Crystal & Symmetry & Case & Functional & Remark & Result & experiment \\
\hline
AgCa & Cmcm, No. 63 & - & r2SCAN+rVV10 & - & DOS within ~0.2 eV of E$_F$ 0.571 states/eV per atom; Fermi velocity averaged over the Fermi surface 5.718 10⁵ m/s & - \\
Nb$_2$Zr$_3$HfN$_6$ & P$\bar{6}$m2, No. 187 & neutral nitrogen monovacancy (VN) (site 1 of 3), supercell size: 48 atoms & r2SCAN & - & average outward relaxation of the first-neighbor shell around the defect 0.025 Å; maximum atomic displacement in the host lattice 0.060 Å & - \\
ScYLa$_2$O$_6$ & Cm, No. 8 & - & r2SCAN & doubtful: the cell and its end members may not have kept one structure & excess enthalpy over a mechanical mixture of C2/m LaYO$_3$ and C2/m LaScO$_3$ 39.98 meV atom⁻¹ & - \\
Ni$_9$PtFe$_2$(0001) surface & P$\bar{3}$m1, No. 164 & 18.6 Å thick film & PW91 & - & net magnetization 1.02 μB/atom & - \\
MoWTe$_4$ & Pmn2$_1$, No. 31 & - & rev-vdW-DF2 & - & formation energy from the elements -0.16 eV/atom & - \\
C11b WSi$_2$ & - & vanadium-on-tungsten substitution, dopant: V, 11.1% & LDA & - & DOS within ~0.4 eV of E$_F$ 0.184 states/eV per atom & - \\
ZnTe & F-43m & neutral H interstitial, 32-atom cell, Te-rich & r2SCAN & doubtful: it includes the strain energy of another functional's geometry & formation energy 2.39 eV & - \\
Ca$_2$N & - & film with its surfaces parallel to the (11$\bar{2}$0) planes, thickness ~9 Å, Ba replacing the outermost Ca atoms & r2SCAN & - & DOS within ~0.2 eV of E$_F$ 0.322 states/eV per atom & - \\
BiInCuZr(100) surface & P4/nmm, No. 129 & 8.4 Å thick film & optB88-vdW & - & work function Φ 3.94 eV & - \\
Bi & - & (11-20) film, about 9 Å thick & PBE+SOC & - & calculated energy gap 0.00 eV & - \\
Ga3AlN4 & Cm & - & LDA & - & CBM effective mass 0.21 mₑ & - \\
Na$_2$GeO$_3$ & Cmc2$_1$, No. 36 & - & PBEsol & - & density 3.314 g/cm³; average distance from each atom to its closest neighbor 1.931 Å; cell parameter a 10.88 Å; b 6.251 Å; c 4.911 Å; mean bond length at the Ge site for 4-fold coordination 1.776 Å & density = 3.31 g/cm³ (orthorhombic), a = 10.85, b = 6.21, c = 4.91 Å (diffraction, on the paper's own axes) \\
D03 GaFe$_3$ & - & - & PBEsol & - & DOS within ~0.2 eV of E$_F$ 0.832 states/eV per atom; Fermi velocity averaged over the Fermi surface 2.599 10⁵ m/s; spin polarization around the Fermi energy -39.59 %; largest local magnetic moment (spin contribution) 2.381 μB & ordered moment = 2.5 μB (for Fe) \\
GaInSSe & R3m, No. 160 & - & SevenNet-0+D3(BJ) (machine-learned potential) & - & volume 25.7 A^3/atom & - \\
GaIn$_5$As$_2$P$_4$ & Pm, No. 6 & - & LDA & doubtful: the gap is so narrow that the bands may be inverted & harmonic average of the effective mass of holes over crystal directions 0.059 mₑ & - \\
Si$_3$C & P$\bar{4}$m2, No. 115 & - & r2SCAN & - & cell parameter a 3.427 Å; c 5.000 Å & - \\
GaSc$_3$N$_4$ & P4/mmm, No. 123 & neutral gallium monovacancy (VGa), 32-atom supercell, referenced to the pure elements & rev-vdW-DF2 & doubtful: it includes the strain energy of another functional's geometry & formation energy 4.43 eV & - \\
Bi2S3 & C2/m & - & PW91 & - & calculated energy gap 0.56 eV & Bi2S3 (Pnma): band gap = 1.3 eV (direct) \\
Sn$_2$ZrS$_6$ & P$\bar{3}$m1, No. 164 & - & PBE0 & - & calculated largest eigenvalue gap in the neighborhood of the Fermi level 2.406 eV; calculated occupied-unoccupied gap 2.406 eV & - \\
GaFeMo & I4mm, No. 107 & - & revPBE & doubtful & DOS within ~0.2 eV of E$_F$ 0.722 states/eV per atom; Fermi velocity averaged over the Fermi surface 3.034 10⁵ m/s & - \\
GeIn3SbSe7 & P3m1 & neutral Ge-on-In antisite (site 2 of 3), 36-atom cell & rVV10 & - & average outward relaxation of the first-neighbor shell around the defect -0.022 Å; maximum atomic displacement in the host lattice 0.099 Å & - \\
cuprostibite (Cu$_2$Sb) & - & - & PBE & - & volume 16.7 A^3/atom & volume = 16.28 Å³/atom (diffraction) \\
alpha-Hf(11$\bar{2}$0) surface & - & 8.0 Å thick film & r2SCAN & - & work function Φ 3.15 eV & Hf (P63/mmc): work function = 3.53 eV (thermal work function, thermionic) \\
PtRhO$_4$(010) surface & Cmmm, No. 65 & 6.5 Å thick film & PBE & - & surface energy σ 0.90 J/m2 & - \\